## orthorhombic Na2MgCl2Br2 (space group Cmmm, no. 65)
DFT-PBEsol results
Debye temperature from elastic wave velocities: 223.9 K

## alpha-Li3N, (0001) in-plane biaxial strain of +2%, no out-of-plane cell relaxation
PET-OMAD-S (machine-learned potential) results
E_strained − E_unstrained: 3.890 meV per atom
average in-plane stress (σxx + σyy)/2 (tensile > 0): 2.788 GPa

## tetragonal Au4Ge (space group I-42m, no. 121)
PET-OMat-S (machine-learned potential) results
enthalpy of formation: 0.1 eV atom⁻¹

## rhombohedral RbLi2LaCl6 (space group R-3, no. 148)
DFT (r2SCAN) results
enthalpy of formation: -2.4 eV atom⁻¹

## Nb4Se3S5 (space group Cm), Cm order with 58% unlike pairs
r2SCAN+D3(BJ) results
atomic volume: 20 Å³/atom

## MgCdSc3Ag (space group I4/mmm), +2% biaxial strain in the (110) plane
hybrid DFT (HSE06) results
N(E) within ~0.4 eV of EF: 0.600 states/eV per atom
E_strained − E_unstrained: 5.908 meV per atom
average in-plane stress (σxx + σyy)/2 (tensile > 0): 2.043 GPa

## HfPdAgAl (space group P-43m)
revTPSS results
remark: doubtful: it includes the strain energy of another functional's geometry
total energy with respect to the F-43m-ordered phase: -2.537 meV per atom

## monoclinic C20H8N2S4 (space group P21, no. 4)
rev-vdW-DF2 results
hole conductivity effective mass (directional harmonic mean): 6.981 m₀

## In2SnGeSe4 (space group P2/m)
hybrid DFT (HSE06) results
remark: doubtful: it includes the strain energy of another functional's geometry
enthalpy of formation: -0.3 eV atom⁻¹

## trigonal Cu3Ni2 (space group P-3m1, no. 164)
optB88-vdW+SOC results
N(E) within ~0.2 eV of EF: 1.123 states/eV per atom

## tetragonal AgCuCdSiS4 (space group I-4, no. 82)
hybrid DFT (HSE06) results
calculated band gap: 2.2 eV

## hexagonal V (space group P63/mmc, no. 194)
DFT (r2SCAN) results
N(E) within ~0.2 eV of EF: 1.436 states/eV per atom
avg. Fermi velocity vF: 2.575 10⁵ m/s

## tetragonal TaMoCo6 (space group I4mm, no. 107)
DFT (r2SCAN) results
enthalpy of formation: 0.1 eV atom⁻¹

## tetragonal GdLa3O (space group P4/mmm, no. 123)
DFT-PBEsol results
enthalpy of formation: -1.2 eV atom⁻¹

## tetragonal Ta3NbMo2 (space group I4/mmm, no. 139), biaxially strained by +1% in the (001) plane
DFT (LDA) results
N(E) within ~0.4 eV of EF: 1.005 states/eV per atom

## Ti4AuC2As (space group P-6m2), +3% uniaxial strain along [11-20]
DFT (r2SCAN) results
atomic volume: 14 Å³/atom

## Na2HI (space group P4/mmm)
hybrid DFT (HSE06) results
calculated band gap: 3.7 eV

## MoSi2-type Ti2Pd, +1% [001] uniaxial strain
DFT (LDA) results
N(E) within ~0.2 eV of EF: 0.676 states/eV per atom
avg. Fermi velocity vF: 3.944 10⁵ m/s

## triclinic C10H12Cl2AgN4O2 (space group P-1, no. 2), 6 GPa
rVV10 results
remark: doubtful: the average over energy may be far from the value at the Fermi level itself, and can even change the other way
N(E) within ~0.4 eV of EF: 0.087 states/eV per atom

## Ba2FeO5 (space group I4mm), spins 120° spiral
DFT (LDA) results
total magnetic moment per atom: 0.0 μB/atom

## triclinic C4H8N10O8 (space group P-1, no. 2), 3 GPa
r2SCAN+D4 results
remark: doubtful
me*: 4.02 m₀

## cubic Li2ZnTi3O8 (space group P213, no. 198), biaxially strained by -0.8% in the (001) plane
DFT (r2SCAN) results
ε(0): 28
measured: unstrained Li2ZnTi3O8 (alloy, P4332): static permittivity 25.6 (microwave dielectric measurement)

## hexagonal LuAgO2 (space group P63/mmc, no. 194), under +3.38% shear between [0001] and [1-100]
hybrid DFT (HSE06) results
calculated band gap: 3.6 eV

## rhombohedral Rb2KCu3P2 (space group R-3m, no. 166)
DFT (r2SCAN) results
calculated band gap: 1.6 eV

## monoclinic C7H4Br2Se (space group P21/m, no. 11)
HSE06+D3(BJ) results
calculated min. direct gap: 1.853 eV

## Zr2RuGe2 (space group P4/mbm), -0.5% uniaxial strain along [110]
HSEsol results
atomic volume: 17 Å³/atom

## orthorhombic TaRuCoNi (space group Pmmm, no. 47)
HISS results
total magnetic moment per atom: 0.4 μB/atom

## tetragonal YCu2GeP (space group I4mm, no. 107)
hybrid DFT (HSE06) results
N(E) within ~0.2 eV of EF: 0.308 states/eV per atom

## CaCu2O3 (space group Cmmm)
HISS results
calculated band gap: 0.0 eV

## monoclinic Ca2Pd2Sn3Pb (space group Cm, no. 8), in the Ca2Pd2Sn3Ge lattice
DFT (r2SCAN) results
average nearest-neighbour interatomic distance: 2.815 angstrom
average Pb-site bond length (7 nearest neighbors): 3.003 angstrom

## orthorhombic TlPbI2Br (space group Pmmm, no. 47), 1.5 GPa
DFT-PBEsol results
calculated min. direct gap: 1.121 eV

## Mo6MnFeAl4C4 (space group Cm), +0.8% uniaxial strain along [010]
DFT-PBEsol results
total magnetic moment per atom: 0.1 μB/atom